First-principles data

compound; space group; system; method; remark; result; measured
KLiAu2S2; Amm2; (010) surface, 8.8-Å-thick slab; DFT (PBE); doubtful: the cells may differ in a second way, such as a distortion that only some of them made, so their differences needn't come from the stated change; γ_surf 0.05 J m-2; -
titanium monosilicide; Cmmm; ε_biaxial = +1.2%, strain plane (100); r2SCAN meta-GGA; -; near-Fermi-level density of states (DOS, window half-width ≈ 0.4 eV) 0.559 states/eV per atom; -
WSiC2; P3m1; point defect B_C (next to 4 Si), substitution level 1/16; DFT (PBEsol); -; ΔE_sub 1.20 eV; -
PbSbO2Br; I4mm; -; RPBE; -; calculated band-gap energy 1.33 eV; PbSbO2Br (alloy, I4/mmm): band gap 2.67 eV (UV/Vis diffuse reflectance)
cuprite (dicopper oxide); -; point defect V_O×, 24-atom supercell, Cu-rich conditions; PET-OMat-S (machine-learned potential); -; formation enthalpy 0.94 eV; -
beta-carborundum; -; (110) surface, H-terminated 15.4 Å slab; rVV10; -; conduction band minimum below the vacuum level 3.36 eV; -
Ba2PbTi3O9; P3m1; -; MACE-MPA-0 (machine-learned potential); -; volume 13.3 Å3/atom; -
YNbO4; P21; neutral O vacancy (site 1 of 4), 24-atom cell, from the pure elements; SevenNet-0 (machine-learned potential); -; formation enthalpy 4.95 eV; -
Ga4Te3S; P1; Fe substituting for Ga (site 4 of 4), 1 in 16; HSE06 hybrid DFT; -; "total spin magnetic moment of the cell 5 μ_B; maximum atom-resolved spin moment 3.645 μ_B"; -
SnGeSi4; Imm2; (010) surface, H-terminated 6.1 Å slab; HSE06 hybrid DFT; -; conduction band minimum below the vacuum level 3.21 eV; -
RbMnTe2; I-4m2; (100) surface, 4.3-Å-thick slab; AM05; -; "near-Fermi-level density of states (DOS, window half-width ≈ 0.2 eV) 0.301 states/eV per atom; spin polarization around the Fermi energy 95.23 %; maximum atom-resolved spin moment 4.109 μ_B"; -
CaCdC2O6; R-3; -; r²SCAN+rVV10; -; hole conductivity effective mass (directional harmonic mean) 2.005 m_0; -
AgCuMn2Sb2; P-4m2; point defect Te_Sb, substitution level 1/8; DFT (PBEsol); -; "near-Fermi-level density of states (DOS, window half-width ≈ 0.4 eV) 0.572 states/eV per atom; spin polarization around the Fermi energy -1.17 %; total spin magnetic moment of the cell 0.677 μ_B; maximum atom-resolved spin moment 3.600 μ_B"; -
TaSnS2; P63/mmc; -; DFT (PBEsol); -; "lattice constant a 3.287 Å; unit-cell parameter c 17.42 Å"; a = 3.28 Å (powder, X-ray diffraction)
Au2AgSn; Cmcm; (110) surface, 10.2-Å-thick slab; r2SCAN meta-GGA; doubtful; vacuum work function 4.68 eV; -
RbO; Immm; (100) surface, 4.2-Å-thick slab; r2SCAN meta-GGA; -; "mean NN distance 2.090 Å; slab thickness d between the centres of the outermost atoms 2.123 Å; minimum interatomic distance 1.519 Å"; -